Calculations on Hf2TaVS4Se4 in C2/m with r2SCAN+rVV10 yield a total magnetic moment per atom of 0.2 μ_B/atom.
Calculations on Ba2Sr3Pd in Immm (-2.4% isotropic strain within the (001) plane) with PBEsol yield a N(E) within ~0.2 eV of EF of 0.932 states/eV per atom, a strain energy per atom of 5.687 meV/atom and an average in-plane stress (tensile positive) of -0.834 GPa.
With PET-OMat-S (machine-learned potential), we obtain for ordered Sc0.4In0.4Ga0.2N in C2/m an enthalpy of formation of -0.6 eV per atom.
With PBEsol, we obtain for ordered Mg0.75Hg0.25Se0.5Te0.5 in P3m1 (remark: without LO-TO splitting) a highest phonon wavenumber at q = 0 (without LO–TO splitting) of 296 cm-1.
Calculations on Rb2NaP in P63/mmc (+1.5% biaxial strain in the (0001) plane) with LDA yield a cell volume per atom of 31 Å³/atom.
Calculations on SrPdP in P6_3/mmc with PET-OMAD-S (machine-learned potential) yield a cell volume per atom of 21 Å³/atom.
As measured, BaS3 (P-421m) has a band gap of 2.51 eV (nanostructure, diffuse reflectance). With HSE06, we obtain for BaS3 in Aea2 (+1.2% uniaxial strain along [010]) a calculated band gap of 2.2 eV.
With PET-OMat-S (machine-learned potential), we obtain for Pd2PtAl3 in P4/mmm an enthalpy of formation of -0.9 eV per atom.
With PBEsol+DMFT, we obtain for anti-CdI2-type Ti2O in P-3m1 (+4.5% shear strain between [11-20] and [1-100]) a largest screened d-shell local moment in the paramagnetic phase of 0.083 Bohr magnetons, a maximum short-time (τ = 0) d-shell moment of 1.575 Bohr magnetons and a ratio of the quasiparticle effective mass to the band mass of 1.221.
With r2SCAN, we obtain for Mg2Pd3Si in R-3m a cell volume per atom of 16 Å³/atom.
Calculations on BaPdZn2Si in I4mm with r2SCAN+D3(BJ)-ATM yield a cell volume per atom of 20 Å³/atom.
With AM05, we obtain for LiZn2AlO4 in I-42m a calculated band gap of 2.5 eV.
Calculations on SrScPt2Zn in I-4m2 with PBEsol yield a ρλ perpendicular to the c-axis of 21.58 10⁻¹⁶ Ω m², an out-of-plane (c-axis) ρλ product of 15.41 10⁻¹⁶ Ω m², a Hill-averaged Poisson ratio of 0.359, a longitudinal sound speed in the polycrystalline material of 3.752 km s⁻¹, a S-wave velocity of the polycrystalline material of 1.759 km s⁻¹ and a ΘD (elastic) of 214.9 K.
With HISS, we obtain for Sr2CN2F2 in P-3m1 (uniaxially strained by -0.5% along [1-100]) a lowest q = 0 optical phonon frequency ν_opt (minus sign if imaginary) of 74.24 cm-1.
With MACE-MPA-0 (machine-learned potential), we obtain for SrPdAg4 in F-43m (remark: without LO-TO splitting) a highest phonon wavenumber at q = 0 (without LO–TO splitting) of 196 cm-1.
Calculations on Au6TeO6 in R-3 with r2SCAN yield a ρ_calc of 11.63 g/cm³, an average nearest-neighbour interatomic distance of 2.026 Å, an a-axis length of 10.37 Å, a lattice constant c of 6.466 Å and a mean bond length between the Au site and its 2 nearest neighbours of 2.095 Å.
With r2SCAN, we obtain for HfCr2SiC4 in P3m1 (remark: doubtful: the average over energy may be far from the value at the Fermi level itself, and can even change the other way) a N(E) within ~0.2 eV of EF of 0.387 states/eV per atom.
With SevenNet-0 (machine-learned potential), we obtain for ordered Hf0.5Ti0.5Ru in Fm-3m (-1.2% isotropic strain within the (001) plane) a lowest q = 0 optical phonon frequency ν_opt (minus sign if imaginary) of 81.77 cm-1.
Calculations on BaCaAuGa in R3m with M06-SX (remark: doubtful) yield a mean Fermi velocity ⟨vF⟩ of 4.940 10⁵ m/s.
With PET-OMat-S (machine-learned potential), we obtain for LaRhSiN in P4/nmm a Hill shear modulus of 69.65 GPa, a VRH Young's modulus of 179.6 GPa, an elastic modulus C11 of 192.2 GPa, an elastic modulus C12 of 104.8 GPa, an elastic modulus C13 of 104.5 GPa and an elastic modulus C33 of 285.2 GPa.
Calculations on ordered PrMn2Si1.5Ge0.5 in Amm2 with MACE-MPA-0 (machine-learned potential) yield an enthalpy of formation of -0.6 eV per atom.
Calculations on ordered BaZn0.5Cd0.5 in P4/mmm with r2SCAN yield a cell volume per atom of 36 Å³/atom.
With PBEsol+D3(BJ), we obtain for H2InIBr4 in P1 (remark: doubtful) a hole effective mass mh* harmonically averaged over directions of 1.080 m_0.
With rev-vdW-DF2, we obtain for 2H-WS2 in P6_3/mmc (sheared by +2.4% between the [0001] and [11-20] axes) a strain energy per atom of 0.547 meV/atom and a tangential stress of 0.395 GPa.
With PET-MAD-S 1.6 (machine-learned potential), we obtain for Mg4LaZn3 in P4/mmm a cell volume per atom of 22 Å³/atom.
Calculations on MgNbZn2 in Fm-3m with HSE12 yield a lowest q = 0 optical phonon frequency ν_opt (minus sign if imaginary) of 148.6 cm-1.
Calculations on HfNb2O4 in I4_1/amd (in the unit cell of HfV2O4) with PBEsol+DMFT yield a calculated band gap of 0.0 eV.
With EAM (force field), we obtain for Fe2CoPd3 in P2/m (remark: without LO-TO splitting) a highest phonon wavenumber at q = 0 (without LO–TO splitting) of 250 cm-1.
Calculations on InGaAlVAs4 in Pm with HSE06 (remark: doubtful) yield an electron band mass of 1.61 m_0.
Calculations on Mn2Fe3 in C2/m with MEAM (force field) (remark: without LO-TO splitting) yield a highest phonon wavenumber at q = 0 (without LO–TO splitting) of 263 cm-1.
Calculations on Cd2ZnSeTe2 in I-4m2 with rev-vdW-DF2 yield a lowest q = 0 optical phonon frequency ν_opt (minus sign if imaginary) of -64.97 cm-1.
Calculations on W2Ru3Ir3 in Amm2 with optB86b-vdW yield a cell volume per atom of 14 Å³/atom.